Benchmark for CsCu2Br3 (Cmcm)

Band gap: calculated: GGA-PBEsol 1.71 eV; PBE+D3(BJ) 1.47 eV; r2SCAN meta-GGA 1.90 eV; GW (G₀W₀@HSE06) 3.54 eV; revTPSS 1.96 eV; revPBE+D3(BJ) 1.84 eV; r2SCAN+SOC 1.88 eV; LAK 2.40 eV; DFT-LDA 1.74 eV; GGA-PBE 1.47 eV; HSEsol 3.07 eV; WC 1.71 eV; PBE0+D4 4.06 eV; HSE06 hybrid DFT 3.09 eV | expt.: 3.89 eV (optical gap, powder, photoluminescence excitation peak at room temperature)
Volume: calculated: DFT-LDA 26.37 Å³/atom; AM05 29.31 Å³/atom; PET-OMAD-S (machine-learned potential) 27.86 Å³/atom; WC 27.65 Å³/atom; HSEsol 28.63 Å³/atom; PET-OMat-S (machine-learned potential) 30.71 Å³/atom; GGA-PBE 31.33 Å³/atom; r2SCAN+rVV10 27.91 Å³/atom; MACE-MPA-0 (machine-learned potential) 31.97 Å³/atom; GGA-PBEsol 28.64 Å³/atom; r2SCAN+SOC 29.37 Å³/atom; revPBE 35.9 Å³/atom; SevenNet-0 (machine-learned potential) 30.99 Å³/atom; r2SCAN meta-GGA 29.37 Å³/atom | expt.: 29.52 Å³/atom (diffraction)